formula & symmetry & method & volume [Å³ per atom] & experiment \\
\hline
monoclinic Cs2Cd2Te2S & C2/m, No. 12 & r2SCAN+rVV10 & 37 & - \\
monoclinic ordered AuBSe0.5S1.5 & C2, No. 5 & r2SCAN & 17 & - \\
Hf2Ir5Ge & Pbam & r2SCAN & 15 & - \\
tetragonal PdCr(NH3)4O4 & I41/amd, No. 141 & r2SCAN+rVV10 & 9 & volume 9.30 Å³/atom (diffraction) \\
orthorhombic LaRhAs2 & Cmcm, No. 63 & r2SCAN & 21 & - \\
TlGdCu2F8 & I422 & r2SCAN & 15 & - \\
tetragonal SrBeAsF & P4/nmm, No. 129 & r2SCAN & 17 & - \\
monoclinic Fe2Rh3Ir5 & C2/m, No. 12 & r2SCAN & 14 & - \\
tetragonal MoRh6Zn & P4/mmm, No. 123 & r2SCAN & 14 & - \\
orthorhombic PtZnSi & Pnma, No. 62 & r2SCAN & 16 & - \\
Th7Ru3 & P63mc & r2SCAN & 27 & - \\
hexagonal Gd5Ge3O & P63/mcm, No. 193 & r2SCAN & 22 & - \\
RhPd4Pt5 & P4/mmm & r2SCAN & 15 & - \\
Ce2PH2I & P-3m1 & r2SCAN & 21 & - \\
orthorhombic Sc3Bi2Te & Fddd, No. 70 & r2SCAN+rVV10 & 26 & - \\
monoclinic Tl2TcF7 & C2/c, No. 15 & r2SCAN & 16 & - \\
monoclinic IrAt3 & C2/m, No. 12 & r2SCAN+rVV10 & 35 & - \\
cubic Y2AgGa & Fm-3m, No. 225 & r2SCAN & 23 & - \\
tetragonal NbNi3Ga2 & P4/mmm, No. 123 & r2SCAN & 13 & - \\
monoclinic CsNa2Te2 & P21/m, No. 11 & r2SCAN+rVV10 & 37 & - \\
tetragonal BaAlBi2 & P4/nmm, No. 129 & r2SCAN+rVV10 & 35 & - \\
monoclinic Ag2PS5 & Cm, No. 8 & r2SCAN+rVV10 & 22 & - \\
cubic Mn3Sn & Pm-3n, No. 223 & r2SCAN & 17 & Mn3Sn (P63/mmc): volume 15.77 Å³/atom (diffraction) \\
tetragonal YZr2Cu & P4mm, No. 99 & r2SCAN & 22 & - \\